1. ZnSc3 in #139: DFT (LDA) volume 19 Å3/atom
2. WNb in #227, uniaxial strain ∥ [001]: -1%: PET-OMat-S (machine-learned potential) volume 17 Å3/atom
3. GaCa3N3 in #123: MS0 volume 16 Å3/atom
4. Co3VS4 in #215: MACE-MPA-0 (machine-learned potential) volume 17 Å3/atom
5. AlTlLi2Se4 in #82, -2% (001) biaxial strain: MS2 volume 25 Å3/atom
6. ZnCd3Se3Te in #8, uniaxial strain ∥ [100]: -1.5%: DFT (r2SCAN) volume 29 Å3/atom
7. Sn3SSe3Te2 in #156: r2SCAN+D3(BJ) volume 28 Å3/atom
8. Sc2TeSe in R-3m: r2SCAN-L volume 23 Å3/atom
9. MoWTaTi in #47: PET-MAD-S 1.6 (machine-learned potential) volume 16 Å3/atom
10. InAl2P2Sb in Cm, +1.2% uniaxial strain along [100]: DFT (r2SCAN) volume 25 Å3/atom
11. IrAl7 in Cmmm: r2SCAN+D3(BJ)+SOC volume 15 Å3/atom
12. GaAlY6Se4 in #12, +1.5% (001) biaxial strain: DFT-PBEsol volume 24 Å3/atom
13. Cd2K3Cl7 in #139: DFT (r2SCAN) volume 29 Å3/atom
14. GaNiCoHf in #44: DFT (r2SCAN) (remark: doubtful: a missing or small moment may come from starting with too little spin, or none) volume 13 Å3/atom
15. Y3LuB4 in Cm: DFT (r2SCAN) volume 18 Å3/atom
16. Zn2MgAs2 in #164: SevenNet-l3i5 (machine-learned potential) volume 20 Å3/atom
17. α-krypton difluoride: DFT (LDA) volume 16 Å3/atom
18. CsCl-type cesium iodide, external pressure of 2 GPa: DFT (r2SCAN) volume 44 Å3/atom; vs observed: CsI (Pm-3m) at ambient pressure: volume 47.62 Å³/atom (diffraction)
19. LaKCs2I6 in #225: hybrid DFT (HSE06) volume 55 Å3/atom
20. In2Al2N3Sb in Pm: r2SCAN+SOC volume 17 Å3/atom
21. Fr2MnI2Cl4 in I4/mmm: HISS volume 35 Å3/atom
22. LiAgO2 in C2/m: MS-PBEl volume 11 Å3/atom
23. K3SeH in #221: mBEEF volume 28 Å3/atom
24. B2 rhodium aluminide: SCAN volume 13 Å3/atom